According to HSE06, BaSrNH (space group P6<sub>3</sub>mc) (on the lattice of BaCaNH) has a calculated minimum vertical band gap of 2.233 eV and a median energy of optical transitions of 5.677 eV.

According to HLE17, MoCr<sub>3</sub> (space group Cmcm) has a calculated E<sub>gap</sub> of 0.00 eV.

At the WC level, Ca2PtO4 (space group Cmmm) shows a calculated E<sub>gap</sub> of 1.31 eV.

According to r2SCAN, NaLiRaSnS4 (space group I-4) (on the lattice of NaLiRaSnSe4) has a photon energy at which the absorption coefficient reaches 10 μm⁻¹ of 3.428 eV, a reflectivity R(λ = 589 nm) of 14.87 %, a n at 589 nm of 2.255, an extinction coefficient at 589 nm of 0.000, a n at 193 nm of 2.001 and an extinction coefficient at 193 nm of 1.355.

According to PET-OMat-S (machine-learned potential), HfPdCuIn (space group F-43m) has a modulus of rigidity (Hill average) of 37.70 GPa, a polycrystalline Young's modulus (Hill) of 103.2 GPa, an elastic stiffness c11 of 151.3 GPa, an elastic stiffness c12 of 120.8 GPa, an elastic stiffness c44 of 67.95 GPa and a Poisson's ratio (Voigt–Reuss–Hill average) of 0.369.

At the rMGGAC level, Sr<sub>8</sub>Ir<sub>4</sub>CoPt<sub>3</sub> (space group R3m) shows a DOS within ~0.4 eV of E<sub>F</sub> of 0.545 states/eV per atom, a near-E<sub>F</sub> spin polarization of -14.46 % and a highest spin magnetic moment among all atomic sites of 1.891 Bohr magnetons.

At the PBEsol level, C15 YCo<sub>2</sub> (remark: without LO-TO splitting) shows a highest optical phonon frequency at Γ of 250 1/cm.

According to optB88-vdW, Mn<sub>5</sub>Ni (space group Amm2) (+1% uniaxial strain along [010]) has a DOS within ~0.2 eV of E<sub>F</sub> of 1.344 states/eV per atom.

According to WC, Hf<sub>3</sub>Sn (space group Pm-3m) has a volume of 21.1 Å³/atom.

According to r2SCAN+rVV10, Sn<sub>2</sub>MnSe<sub>3</sub>S<sub>3</sub> (space group Cm) (+0.5% biaxial strain in the (001) plane) has a unit cell dimension a of 13.68 angstrom, a b lattice parameter of 3.684 angstrom, a unit-cell parameter c of 8.735 angstrom, a mass per unit volume of 4.910 g/cm³, an average nearest-neighbor distance of 2.522 angstrom and a minimum first-shell coordination distance d<sub>min</sub> of Se of 2.519 angstrom.

According to r2SCAN, LiHg<sub>2</sub>AlSe<sub>4</sub> (space group I-42m) has a mass per unit volume of 5.941 g/cm³, an average nearest-neighbor distance of 2.488 angstrom, a unit cell dimension a of 6.045 angstrom, a unit-cell parameter c of 11.49 angstrom and an average of the 4 shortest interatomic distances from the Li site of 2.572 angstrom.

According to TM, Fe<sub>3</sub>Co<sub>2</sub>PdNi<sub>6</sub> (space group Pmm2) has a magnetic moment of 1.31 μ_B/atom.

According to TM, ZrTa3C4 (space group Pm-3m) has a ΔH<sub>f</sub> of -0.78 eV per atom.

According to optB88-vdW+SOC, Fe<sub>3</sub>Ni<sub>2</sub> (space group P-3m1) (on the lattice of Al3Ni2) has a DOS within ~0.2 eV of E<sub>F</sub> of 1.161 states/eV per atom, a highest spin magnetic moment among all atomic sites of 2.809 Bohr magnetons and a maximum absolute local orbital moment of 0.078 Bohr magnetons. Measurements on unstrained Fe0.6Ni0.4 (alloy, Fm-3m) find an ordered moment of 2.44 μB (polycrystal, for Fe, 298 K, disordered, neutron scattering).

At the PBEsol level, NiIn<sub>2</sub>O<sub>4</sub> (space group Imma) (on the lattice of NiGa2O4) shows a magnetic moment of 0.28 μ_B/atom.

According to r2SCAN, ramsdellite TiO2 (space group Pnma) has a volume of 11.3 Å³/atom. In experiments on it, the volume is 11.43 Å³/atom (diffraction).

At the r2SCAN level, CaCuO2 (space group Cmmm) (+1.5% biaxial strain in the (010) plane) shows a maximum first-shell bond length around oxygen of 1.961 angstrom and a (010) out-of-plane strain of -0.484 %.

At the PBEsol level, Mg<sub>2</sub>ScVO<sub>6</sub> (space group R3) shows a modulus of rigidity (Hill average) of 74.64 GPa, a polycrystalline Young's modulus (Hill) of 191.8 GPa, an elastic stiffness c11 of 292.9 GPa, an elastic stiffness c12 of 129.9 GPa and an elastic stiffness c13 of 74.36 GPa.

At the r2SCAN level, Ta4Ru2NiAl9 (space group P4mm) shows a ΔH<sub>f</sub> of -0.28 eV per atom.

According to MS-B86bl, Nb<sub>2</sub>Ti<sub>4</sub>Mo<sub>3</sub> (space group P-3m1) has a DOS within ~0.2 eV of E<sub>F</sub> of 1.433 states/eV per atom.

According to PET-OMat-S (machine-learned potential), Zr<sub>4</sub>GaB (space group P4/mcc) has a volume of 18.5 Å³/atom.

At the SevenNet-l3i5 (machine-learned potential) level, Ni2Pd2SbAs (space group P4mm) (remark: without LO-TO splitting) shows a highest optical phonon frequency at Γ of 216 1/cm.

At the PBEsol level, Zr<sub>2</sub>VNi<sub>3</sub> (space group R-3m) shows a volume of 14.2 Å³/atom.

At the PBEsol level, FeSnNi<sub>6</sub> (space group P4/mmm) shows a ΔH<sub>f</sub> of -0.14 eV per atom.